crystal, space group, case, experiment, theory, remark, average volume per atom [Å3/atom]
Ga₃W₂, P1̄, -, -, r2SCAN, -, 15.1
N₂TaY, P3m1, "P3m1 ordering, 12% unlike pairs", -, MACE-MPA-0 (machine-learned potential), -, 12.4
C₄Hf₅N, Immm, -, -, HSE06, -, 12.3
AgIrPt4Al8, P2/m, -, -, r2SCAN, -, 15.5
Ba₂Mn₂O₅, P4/mmm, -, -, PBEsol, not the ground state, 13.6
ordered TaRuSi₀.₅Ge₀.₅, Pm, -, -, HSE06, -, 15.0
HfSiO4, Cmmm, +2.4% biaxial strain in the (010) plane, unstrained HfSiO4 (I41/amd): volume 10.73 Å³/atom (diffraction), HSE06, -, 10.5
Mn4N, Pm-3m, -0.8% uniaxial strain along [111], unstrained Mn4N (Pm-3m): volume 11.57 Å³/atom (diffraction), r2SCAN, doubtful, 12.6
Mn₂O₆TiZn, R3, under biaxial strain of +1.5% in the (0001) plane, -, PET-OMat-S (machine-learned potential), -, 11.0
Br₆CdSbTl, P312, -, -, PET-OMAD-S (machine-learned potential), -, 34.8
Al₂Co₃Ir₂Pt, Pmmm, -, -, PBEsol, -, 12.7
CoFe₁₀Mn, P1̄, -, -, r2SCAN, "doubtful: the run may have ended in a false, metastable or unconverged electronic or spin state", 11.6
ordered NaMg₀.₅Hg₀.₅F₃, R3, "R3 ordering, 50% unlike pairs", -, PET-MAD-S 1.6 (machine-learned potential), -, 12.9
C₆VZr₅, C2/m, -, -, PET-MAD-S 1.6 (machine-learned potential), -, 12.4
Na3Ag3Bi2, R-3m, -, -, HSE06, -, 27.3
CoInScTi, P4mm, -, -, PBEsol, -, 16.9
Ba₂GeO₆Ti, P4/mmm, -, -, MS1, -, 12.5
FeNbO₆Pb₂, Fm3̄m, -, -, MS1, not the ground state; doubtful: the cell isn't fully relaxed, 12.4
Pb₃SnTe₄, C2/m, under biaxial strain of +1% in the (001) plane, -, PBEsol, -, 33.3
fluorite-type O₂Si, -, -, "O2Si (P3221): volume 12.56 Å³/atom (298 K, diffraction)", rev-vdW-DF2, -, 7.9
NTi₂Zn, P6₃/mmc, under biaxial strain of -1% in the (0001) plane, -, CHGNet 0.3.0 (machine-learned potential), -, 13.1
Bi₂CdS₄, R3̄m, -, -, r2SCAN+D3(BJ), -, 24.3
Mg₂Pd₃Pt₉Sc₂, Cm, "Cm ordering, 33% unlike pairs", -, PET-OMAD-S (machine-learned potential), -, 15.1
PbCoS2, P4/nmm, -, -, PET-OMat-S (machine-learned potential), -, 19.9